Simulation summary

## titanium(IV) oxide (space group P3_221), +0.8% biaxial strain parallel to (0001)
r²SCAN results
volume: 19.8 Å³ per atom
experiment: unstrained TiO2 (P42/mnm): volume 10.39 Å³/atom (300 K, diffraction)

## Fe2RuPd (space group Pmmm), fixed Fe2CoPd cell
PBEsol results
net moment: 1.09 μB per atom